{"formula": "Pb3Mo2Sb", "sg": "Fmm2", "xc": "HISS", "remark": "without LO-TO splitting", "maximum zone-center phonon frequency (no LO-TO splitting) [cm⁻¹]": 219}
{"formula": "Ga3NiCu2Zr3", "sg": "P-62m", "xc": "DFT-PBEsol", "formation energy per atom [eV atom⁻¹]": -0.57}
{"formula": "tristrontium diarsenide (Sr3As2)", "sg": "P-3m1", "xc": "DFT-r2SCAN", "remark": "doubtful: it relaxed to a cell whose proportions differ from the given one's by over 8%", "compression modulus [GPa]": 27}
{"formula": "Rb2KI3", "sg": "P-3m1", "xc": "DFT-HSE06", "D_calc [g/cm³]": 3.297, "average nearest-neighbor distance [Å]": 3.657, "a-axis lattice constant [Å]": 5.193, "c [Å]": 12.74, "average I-site bond length (6 nearest neighbors) [Å]": 3.675}
{"formula": "InZnTiHf", "sg": "P4mm", "xc": "SCAN", "density of states within about 0.2 eV of the Fermi energy [states/eV per atom]": 0.935, "⟨vF⟩ [10⁵ m/s]": 2.700}
{"formula": "CdZnAg2Au4", "sg": "I4/mmm", "case": "[110] axis strained by +3%, remaining dimensions unchanged", "xc": "DFT-r2SCAN", "lowest zone-centre optic mode frequency (negative when imaginary) [cm⁻¹]": 43.58}
{"formula": "zinc-blende CdTe", "sg": "F-43m", "xc": "DFT-HSE06", "remark": "without LO-TO splitting", "maximum zone-center phonon frequency (no LO-TO splitting) [cm⁻¹]": 136, "measured": "highest zone-centre phonon 141 cm⁻¹ (Raman scattering)"}
{"formula": "InCuPd2", "sg": "I4/mmm", "xc": "DFT-PBEsol", "orientation-averaged ρλ product [10⁻¹⁶ Ω m²]": 10.91, "ρλ perpendicular to the c-axis [10⁻¹⁶ Ω m²]": 14.17, "ρλ product along [001] [10⁻¹⁶ Ω m²]": 7.469, "νH": 0.353, "longitudinal wave velocity of the polycrystalline aggregate [km s⁻¹]": 4.645, "transverse sound velocity vt of the polycrystalline aggregate [km s⁻¹]": 2.213}